DFT results

formula  symmetry  functional  remark  result  observed
CaGeI₄  C2/m  HSE06  -  computed direct band gap 3.16 eV  -
Tl₂Hg₃S₄  C2/c  HSE06  -  computed direct band gap 2.38 eV; computed band gap with SOC 2.23 eV  optical gap = 2.05 eV (at an unstated temperature)
Mg₂GaPN₄  Pc  HSE06  -  computed direct band gap 5.18 eV; computed band gap with SOC 4.83 eV  -
Bi₂Sn₂Se₅  P3̄m1  HSE06  -  computed direct band gap 0.59 eV; computed band gap with SOC 0.13 eV  -
Sr₃ZnTa₂O₉ (strontium zinc tantalate)  P3̄m1  HSE06  -  computed direct band gap 5.29 eV  -
P₄O₇S  P1̄  r2SCAN  -  computed direct band gap 4.62 eV  -
C5H9ON  P21/c  HSE06  -  computed direct band gap 6.17 eV  -
Cd₂Zn₂Te₃Se  C2  r2SCAN  -  computed direct band gap 1.30 eV  -
Mg₂TaN₃  Cmc2₁  HSE06  -  computed direct band gap 4.32 eV; computed band gap with SOC 4.13 eV  -
B3 calcium sulphide  -  r2SCANh  -  computed direct band gap 4.84 eV; calculated density 1.93 g/cc  CaS (NaCl type, Fm-3m): smallest direct gap = 5.34 eV (single crystal, 2 K, direct gap at X point); CaS (oldhamite, Fm-3m): density = 2.58 g/cm³ (specific gravity)
Cu₂InGaTe₄  I4̄  HSE06  -  computed direct band gap 1.21 eV; computed band gap with SOC 0.95 eV; calculated density 5.86 g/cc; energy above the convex hull of competing phases 4 meV atom⁻¹  Cu2InGaTe4 (alloy, I-42d): band gap = 1.27 eV (film, optical absorption)
Ag₂CdGeTe₃Se  Cm  HSE06+D3  -  computed direct band gap 0.74 eV; computed band gap with SOC 0.57 eV; calculated density 6.15 g/cc; energy above the convex hull of competing phases 47 meV atom⁻¹  -
ZnCoFe₄O₈  F4̄3m  HSE06  -  computed direct band gap 2.31 eV  -
Hg2OF2  C2/m  HSE06  -  computed direct band gap 2.68 eV; computed band gap with SOC 1.90 eV; calculated density 9.19 g/cc; energy above the convex hull of competing phases 2 meV atom⁻¹  -
ErV₃O₉  C2/c  HSE06  4f levels left out  computed direct band gap 4.29 eV  -
KYTe₂  R3̄m  r2SCANh  -  computed direct band gap 3.12 eV; computed band gap with SOC 1.87 eV; calculated density 4.47 g/cc  -
Ruddlesden-Popper Sr₃Fe₂O₆  -  HSE06  -  computed direct band gap 3.56 eV  -
In₂SnS  I4̄2d  HSE06+D3  -  computed direct band gap 0.45 eV; computed band gap with SOC 0.36 eV; calculated density 5.33 g/cc; energy above the convex hull of competing phases 118 meV atom⁻¹  -
BiAl(BO₃)₂  R3̄  HSE06  -  computed direct band gap 5.80 eV; computed band gap with SOC 4.48 eV; calculated density 5.77 g/cc; energy above the convex hull of competing phases 24 meV atom⁻¹  -
hexagonal BaTiO3  P63/mmc  HSE06  -  computed direct band gap 3.33 eV; computed band gap with SOC 3.33 eV  BaTiO3 (P4mm): band gap = 3.2 eV (undoped); BaTiO3 (tetragonal, P4mm): smallest direct gap = 3.05 eV (single crystal, 298 K, from k^2 extrapolation, optical absorption edge)
Bi₂Ge₂Te₅  P3̄m1  HSE06+D3  -  computed direct band gap 0.61 eV; computed band gap with SOC 0.09 eV; calculated density 7.64 g/cc; energy above the convex hull of competing phases 10 meV atom⁻¹  density = 7.17 g/cm³ (trigonal, 293 K, calculated from lattice parameters)
Hg₃TeS₂  Cc  HSE06  -  computed direct band gap 0.12 eV; computed band gap with SOC 0.00 eV  -
RbCuPtSe₅  P2₁/m  HSE06  -  computed direct band gap 2.06 eV  -
Mg5Te4Se  P3m1  r2SCAN+rVV10  -  computed direct band gap 2.43 eV  -